K2PtSeS (No. 15) was studied in rev-vdW-DF2, where its volume equals 25.7 Å³ per atom.
Pd4InGaAl4 (No. 12) (at 9 GPa) was studied in MS-PBEl, where its density of states within about 0.2 eV of the Fermi level equals 0.239 states/eV per atom.
In3Ga2P2Bi3 (No. 5) was studied in r2SCAN meta-GGA, where its mean distance from the Bi site to its 4 nearest neighbours equals 2.821 Å.
Ba2MgBi2 (No. 36) was studied in SevenNet-l3i5 (machine-learned potential), where its shear modulus (Hill average) equals 7.04 GPa, its Young's modulus (Hill average) equals 19.04 GPa, its Poisson's ratio (Hill average) equals 0.352, its longitudinal speed of sound in a polycrystal equals 2.339 km/s, its transverse speed of sound in a polycrystal equals 1.118 km/s and its elastic Debye temperature equals 107.5 K.
Within MACE-MPA-0 (machine-learned potential), Hf2V3Pt (No. 166) is found to have an elastic constant C44 of 58.45 GPa, a Poisson's ratio (Hill average) of 0.362, a longitudinal speed of sound in a polycrystal of 4.502 km/s, a transverse speed of sound in a polycrystal of 2.094 km/s and an elastic Debye temperature of 276.1 K.
Within LMBJ, CaMgSe2 (No. 166) is found to have a hole mass (harmonic mean over directions) of 0.519 m_e.
Within MS-B86bl, La5Ag (No. 123) (+1% biaxial strain in the (110) plane) is found to have a volume of 33.6 Å³ per atom.
Within r2SCAN meta-GGA, In3GaAl2P6 (No. 115) is found to have a formation energy of -0.51 eV per atom.
Within DFT (PBEsol), TaV2SiC4 (No. 156) (+1% biaxial strain in the (10-10) plane) is found to have a lowest optical phonon at the zone centre (negative if imaginary) of 72.42 cm⁻¹.
Within HISS, MgBi4O8 (P-1) (-1% biaxial strain in the (001) plane) is found to have a computed band gap of 2.69 eV.
Within MACE-MPA-0 (machine-learned potential), Sc2PSe (No. 123) is found to have an elastic constant C44 of 46.31 GPa, a Poisson's ratio (Hill average) of 0.218, a longitudinal speed of sound in a polycrystal of 6.393 km/s, a transverse speed of sound in a polycrystal of 3.838 km/s and an elastic Debye temperature of 471.0 K.
Within r2SCAN meta-GGA, PtAu2Zn (No. 119) is found to have a lowest optical phonon at the zone centre (negative if imaginary) of 78.96 cm⁻¹.
Cu2ZnSnSe2S2 (No. 113) (2 + 2 superlattice) was studied in DFT (PBEsol), where its volume equals 21.0 Å³ per atom.
Within optB88-vdW, InGa2PBi2 (No. 119) is found to have a volume of 31.2 Å³ per atom.
AgCu2SbTe4 (I-42m) (+1.5% biaxial strain in the (110) plane, other dimensions held) was studied in DFT (PBEsol) (remark: without LO-TO splitting), where its highest zone-center phonon frequency equals 173 cm⁻¹.
Within PET-MAD-S 1.6 (machine-learned potential), Hf2Ti3MoN6 (No. 164) is found to have a formation energy of -1.66 eV per atom.
Within DFT (PBEsol), orthorhombic silver aluminate (remark: without LO-TO splitting) is found to have a highest zone-center phonon frequency of 844 cm⁻¹. In experiments on AgAlO2 (3-layer polytype, R-3m), the highest zone-centre phonon is 711 cm⁻¹ (powder, Raman).
TiNi5P (No. 123) was studied in PET-OMat-S (machine-learned potential) (remark: without LO-TO splitting), where its highest zone-center phonon frequency equals 378 cm⁻¹.
ZnNiP (No. 139) was studied in r2SCAN meta-GGA, where its density of states within about 0.2 eV of the Fermi level equals 0.211 states/eV per atom, its Drude plasma energy (mean over directions) equals 4.376 eV, its Drude plasma energy (in the basal plane) equals 5.039 eV, its Drude plasma energy (along c) equals 2.583 eV, its resistivity times mean free path, ρλ (mean over directions) equals 17.70 10⁻¹⁶ Ω m² and its resistivity times mean free path, ρλ (in the basal plane) equals 13.71 10⁻¹⁶ Ω m².
Within DSH, BaB2SiS6 (No. 1) is found to have a computed smallest direct gap of 4.444 eV.
BiSb3O8 (C2) (+3% biaxial strain in the (001) plane, other dimensions held) was studied in HSE06 hybrid DFT, where its computed band gap equals 3.41 eV.
LaInSi2 (No. 164) (-3% biaxial strain in the (11-20) plane) was studied in r2SCAN meta-GGA (remark: without LO-TO splitting), where its highest zone-center phonon frequency equals 325 cm⁻¹.
Ta3As5 (No. 63) was studied in MS-B86bl, where its formation energy equals -0.12 eV per atom.
Within r2SCAN+SOC, T′-lanthanum cuprate is found to have a volume of 14.4 Å³ per atom. As measured, La2CuO4 (Cmce) has a volume of 13.58 Å³/atom (diffraction).